First-principles data

Tm<sub>4</sub>Mn<sub>4</sub>Sn<sub>7</sub> (space group I4/mmm, No. 139) by r2SCAN meta-GGA => volume 22 Å³ per atom [expt.: volume = 21.54 Å³/atom (diffraction)]
CuBC<sub>4</sub>N<sub>4</sub> (space group P-43m, No. 215) by optB86b-vdW => volume 16 Å³ per atom
La3Bi2Te (space group Immm) by r2SCAN meta-GGA => volume 36 Å³ per atom
AuSbTe (space group C2/c, No. 15) by r²SCAN+rVV10 => volume 27 Å³ per atom
MoSi2-type Ti<sub>2</sub>Zn by rev-vdW-DF2 => volume 16 Å³ per atom
LiAg<sub>2</sub>Ge (space group Fm-3m, No. 225) by r2SCAN meta-GGA => volume 16 Å³ per atom [expt.: volume = 15.82 Å³/atom (diffraction)]
Li<sub>3</sub>Nb<sub>7</sub>O<sub>19</sub> (space group P6<sub>3</sub>/m, No. 176) by r²SCANh => volume 12 Å³ per atom
KAu5 (space group P6/mmm) by r2SCAN meta-GGA => volume 21 Å³ per atom [expt.: volume = 20.75 Å³/atom (diffraction)]
Sr<sub>4</sub>Pd<sub>3</sub>Hg (space group Pmm2, No. 25) by r2SCAN meta-GGA => volume 29 Å³ per atom
LiAsO<sub>3</sub> (space group R3c, No. 161) by r2SCAN meta-GGA => volume 9 Å³ per atom [expt.: LiAsO3 (R-3): volume = 9.48 Å³/atom (diffraction)]
MgFe<sub>3</sub>Cr<sub>8</sub>O<sub>16</sub> (space group P-4m2, No. 115) by r²SCAN+U => volume 11 Å³ per atom
wurtz-stannite Li<sub>2</sub>CdGeS<sub>4</sub> by r²SCAN+rVV10 => volume 21 Å³ per atom [expt.: volume = 21.10 Å³/atom (296 K, diffraction)]
CsTm<sub>2</sub>Cu<sub>3</sub>Se<sub>5</sub> (space group Cmcm, No. 63) by r2SCAN meta-GGA => volume 23 Å³ per atom [expt.: volume = 23.43 Å³/atom (diffraction)]
AlFe2Nd (space group No. 51) by r2SCAN meta-GGA => volume 18 Å³ per atom
antifluorite Na<sub>2</sub>O by r²SCAN+U => volume 14 Å³ per atom [expt.: volume = 14.25 Å³/atom (diffraction)]
CaGeO3 (space group I41/a) by HSE06 hybrid DFT => volume 12 Å³ per atom [expt.: CaGeO3 (Pnma): volume = 10.32 Å³/atom (diffraction)]
Ti<sub>3</sub>Mn<sub>2</sub>Hg (space group P4/mmm, No. 123) by r2SCAN meta-GGA => volume 16 Å³ per atom
WS<sub>2</sub> (space group P6<sub>3</sub>/mmc, No. 194) by HSE06+D3 => volume 17 Å³ per atom [expt.: volume = 17.68 Å³/atom (diffraction)]
NaDyS<sub>2</sub> (space group R-3m, No. 166) by rev-vdW-DF2 => volume 22 Å³ per atom
YMoN2 (space group P-1) by r2SCAN meta-GGA => volume 12 Å³ per atom
Sm3CuGeS7 (space group P63) by r2SCAN meta-GGA => volume 21 Å³ per atom
Zn<sub>3</sub>BeS<sub>4</sub> (space group I-42m, No. 121) by r²SCAN+rVV10 => volume 18 Å³ per atom
TiSn<sub>2</sub>O<sub>6</sub> (space group P4<sub>2</sub>/mnm, No. 136) by r2SCAN meta-GGA => volume 12 Å³ per atom
SrCa<sub>2</sub>UN<sub>4</sub> (space group Fmm2, No. 42) by r2SCAN meta-GGA => volume 16 Å³ per atom